Compound; Symmetry; System; Functional; Remark; Result; measured
LiTl2TiCl6; P-3m1; -; r2SCAN; -; largest spin moment on one atom 0.852 μB; -
AuBr6Cs2Mn; I4/mmm, tetragonal; -; PBEsol; -; largest spin moment on one atom 3.742 μB; -
Cl3FRb2V (100); Immm, orthorhombic; 10.5 Å film; BEEF-vdW; not the ground state; largest spin moment on one atom 2.668 μB; -
CrS3Sb; Pnma, orthorhombic; -; LDA; -; largest spin moment on one atom 3.226 μB; ordered moment 2.37 μB (for Cr, neutron powder diffraction)
In18Ga6SbSe23; P31m; -; r2SCAN+D4; doubtful; largest spin moment on one atom 0.034 μB; -
Ca6VO8; I4/mmm; -; optB88-vdW+SOC; -; "largest spin moment on one atom 0.932 μB; largest orbital moment on one atom, in size 0.084 μB"; -
As2Co2CuO8 (001); P-1, triclinic; 18.7 Å film; r2SCAN; -; largest spin moment on one atom 2.639 μB; -
PbFCl-type ClGdO; -; -; HSE03; -; largest spin moment on one atom 6.930 μB; -
In2NiSc3; P4/mmm, tetragonal; -; WC; doubtful: a missing or small moment may come from starting with too little spin, or none; largest spin moment on one atom 0.000 μB; -
Al4O7Sr; C2/c, monoclinic; Al-site Te (Te(Al)) (site 1 of 2), 1 in 8; r2SCAN+D3(BJ)-ATM; doubtful: the result may have an error that comes from the set-up or the analysis; largest spin moment on one atom 0.206 μB; -
Be16O15P; Cm, monoclinic; -; PBEsol+SOC; -; "largest spin moment on one atom 0.326 μB; largest orbital moment on one atom, in size 0.000 μB"; -
Cu2NiO3 (100); Pmmn, orthorhombic; 3.9 Å film; HSE06; not the ground state; largest spin moment on one atom 1.717 μB; -